Simulation summary

HfAl2SnO6 in P4/mmm, no. 123 by RPBE → calculated smallest valence-to-conduction band gap at the same k-point 2.266 eV
Sb2OS2, nanosheet, +2.4% uniaxial strain in its plane, at right angles to a shortest lattice vector by HSE06 → calculated smallest valence-to-conduction band gap at the same k-point 2.865 eV
HfSn3Se6S2, sheet by r²SCAN → calculated smallest valence-to-conduction band gap at the same k-point 0.610 eV
NbAlPb2O6 in P4/mmm, no. 123 by PBE → calculated smallest valence-to-conduction band gap at the same k-point 0.934 eV
cubic BAs, -0.8% biaxial strain in the (001) plane by GW (G0W0 from PBE) → calculated smallest valence-to-conduction band gap at the same k-point 4.072 eV; vs measured: unstrained BAs (zinc blende, F-43m): smallest direct gap = 4.12 eV (300 K, spectroscopic ellipsometry)
rhombohedral AlBiO3, at 2.5 GPa by HSE06 → calculated smallest valence-to-conduction band gap at the same k-point 4.045 eV
Al2GaP2As in Imm2, no. 44 by PBE0@PBE → calculated smallest valence-to-conduction band gap at the same k-point 2.888 eV
Sn3S2Se4 in C2/m, no. 12, +0.5% biaxial strain in the (100) plane by r2SCAN+rVV10 → calculated smallest valence-to-conduction band gap at the same k-point 0.913 eV
ZnCd2S3 in Imm2, no. 44 by PBE → calculated smallest valence-to-conduction band gap at the same k-point 1.345 eV
Al5N2Sb2As in C2, no. 5, on the lattice of Ga5N2Sb2As by WC → calculated smallest valence-to-conduction band gap at the same k-point 0.312 eV
ZrO2 in P42/nmc by PBE+U → calculated smallest valence-to-conduction band gap at the same k-point 4.045 eV; vs measured: ZrO2 (tetragonal, P42/nmc): smallest direct gap = 5.87 eV (film, nanostructure, 5 nm layers in Al2O3 nanolaminate, Al2O3 absorption subtracted, optical transmission and reflection)
ordered In0.75Al0.25N in Cm, no. 8, +0.75% biaxial strain in the (001) plane by HSE06@PBE → calculated smallest valence-to-conduction band gap at the same k-point 1.325 eV
NbTaBi2O8 in Pm, no. 6 by optB88-vdW → calculated smallest valence-to-conduction band gap at the same k-point 2.599 eV
HfAl2BaO6 in I-42m, no. 121 by HSE06@PBE → calculated smallest valence-to-conduction band gap at the same k-point 5.155 eV
SnSSe in P3m1, no. 156, +1.6% biaxial strain in the (0001) plane, other dimensions held by revPBE+D3(BJ) → calculated smallest valence-to-conduction band gap at the same k-point 0.835 eV
Sc4AlN5 in C2/m by LDA (remark: doubtful: the gap is so narrow that the bands may be crossed or inverted) → calculated smallest valence-to-conduction band gap at the same k-point 1.209 eV